Computed values

formula	space group	system	method	remark	result	measured
rock-salt titanium nitride (110)	No. 225	8.9-Å-thick slab	WC	-	WF 2.86 eV	TiN (Fm-3m): work function = 4.7 eV
Ge₃N₈Si₃	No. 166	Ge_{Si}[0] center (4-fold site), supercell size: 28 atoms	PBE+D3(BJ)	-	theoretical largest spacing between adjacent energy levels near the Fermi level 1.851 eV; theoretical gap between the highest occupied and lowest unoccupied levels 1.851 eV	-
GeLi₂PbSe₄	No. 82	-	PBEsol	-	lattice parameter along the a axis 6.028 Å; c 12.04 Å	-
C (carbon)	No. 12	V_{C}[0] center (site 1 of 2), 36-atom cell, chemical potentials of the pure elements	PET-OMat-S (machine-learned potential)	doubtful: it includes the strain energy of another functional's geometry	formation energy 7.44 eV	-
GeSb₂Se₂Te₂	-	P_{Te} center (3-fold site) in a sheet, 1-in-8 replacement	HSE06	doubtful	total magnetic moment per cell 1 μ_B	-
Al₂NP (112̄0)	No. 156	8.7-Å-thick slab	HSE06	-	electron affinity (EA) 3.53 eV	-
MoW₄ (010)	No. 69	6.7-Å-thick slab	optB88-vdW	-	WF 4.64 eV	-
C₉GeSi₅Sn₃	No. 157	-	LDA	-	reciprocal of the direction-averaged inverse hole effective mass 0.498 m₀; ΔH_mix relative to SnSi₂C₃ (P3m1) and SnGe₂C₃ (P3m1) -0.986 meV atom⁻¹	-
B1 indium phosphide (110)	-	3.9-Å-thick slab	PBEsol	-	WF 4.72 eV	InP (F-43m): work function = 4.65 eV ((110) face)
HfN₂Ti (110)	No. 123	6.5-Å-thick slab	PBE	doubtful: it includes the strain energy of another functional's geometry	E_surf 1.30 J m⁻²	-
zinc-blende GaSb	F-43m	-	PBE	-	lattice parameter along the a axis 6.215 Å; D_calc 5.298 g/cm^3; average nearest-neighbor distance 2.691 Å; shortest interatomic contact 2.691 Å	a = 6.09 Å (single crystal, 300 K), density = 5.62 g/cm³ (298 K)
cuprite-type silver(I) oxide	-	P_{O} center, 1-in-8 replacement	PBEsol	-	ΔE_sub 1.47 eV	-
C₃GeSi₃Sn	No. 25	V_{Sn}[0] center, supercell size: 32 atoms	PBE	-	largest displacement of a host atom 0.406 Å	-
Mg₃O₄Zn	No. 47	V_{O}[0] center (site 2 of 3), supercell size: 32 atoms	HSE06@PBE	-	theoretical largest spacing between adjacent energy levels near the Fermi level 3.687 eV; theoretical gap between the highest occupied and lowest unoccupied levels 3.687 eV	-
Al₂CoNi (100)	No. 51	4.0-Å-thick slab	PBE	-	WF 4.85 eV	-
BGaSb₂	No. 160	Sb_{B}[0] center, supercell size: 28 atoms	LDA	-	density of states N(E) averaged over approximately E_F ± 0.4 eV 0.146 states/eV per atom	-
MoReS3Se	P3m1	-	optB88-vdW	doubtful: the cell's symmetry or starting geometry may have kept it from a lower structure	density of states N(E) averaged over approximately E_F ± 0.4 eV 0.386 states/eV per atom	-
AsCoPd	No. 62	-	PET-OMat-S (machine-learned potential)	without LO-TO splitting	highest-frequency Γ mode without LO–TO splitting 289 1/cm	-
Fe₂Ni₄PdPt	No. 25	-	PBEsol	-	lattice parameter along the a axis 3.610 Å; unit cell dimension b 3.644 Å; c 7.224 Å; D_calc 11.32 g/cm^3; average nearest-neighbor distance 2.502 Å; mean interatomic distance between palladium and its 12 nearest neighbouring atoms 2.595 Å	-
Si₄TaW	No. 12	-	PET-MAD-S 1.6 (machine-learned potential)	-	volume 13.8 Å3/atom	-
Si₄TaTi	No. 5	Sn_{Si} center (site 1 of 4), 1-in-20 replacement	PBEsol	-	ΔE_sub 1.48 eV	-
polar orthorhombic zirconium dioxide	-	-	PET-OMAD-S (machine-learned potential)	-	volume 11.2 Å3/atom	volume = 11.28 Å³/atom (diffraction)
Bi2Sb4Se3Te6	-	Sn substituting for Sb (site 1 of 2) in a sheet, 12.5% Sn	PBE	doubtful	total magnetic moment per cell 0.279 μ_B; largest local spin magnetic moment μ_spin 0.033 μ_B	-
AlGa₂ScSe₆	No. 146	-	PET-MAD-S 1.6+D3(BJ) (machine-learned potential)	-	heat of formation -0.94 eV/atom	-
vacancy-ordered double perovskite cesium platinum iodide	-	-	PBEsol	-	longitudinal wave velocity of the polycrystalline aggregate 1.833 km s⁻¹; transverse wave speed c_T in a polycrystalline solid 1.031 km s⁻¹; Debye temperature from elastic wave velocities 99.89 K	-
YScInN3	Imm2	-	PET-MAD-S 1.6 (machine-learned potential)	-	heat of formation -1.36 eV/atom	-
CHf₄P₄	No. 139	-	PBE	-	theoretical bandgap energy 0.00 eV	-
RuIr	R-3m	(11-20) surface, 8.1 Å film	PET-OMAD-S (machine-learned potential)	-	E_surf 3.22 J m⁻²	-
α-Al2O3	R-3c	V substituting for Al, 1 in 16	PBE	-	ΔE_sub 2.56 eV	-
InGaSe2	R3m	-	PBE+D3(BJ)	doubtful: the gap is so narrow that the bands may be inverted	reciprocal of the direction-averaged inverse hole effective mass 0.110 m₀	-
fluorite-type cobalt disilicide (110)	-	7.5-Å-thick slab	PBEsol	-	average nearest-neighbor distance 2.286 Å; film thickness (nucleus to nucleus) 5.691 Å; shortest interatomic contact 2.283 Å	-
Li₂NbO₆Ta	No. 146	-	RPBE	-	volume 11.2 Å3/atom	-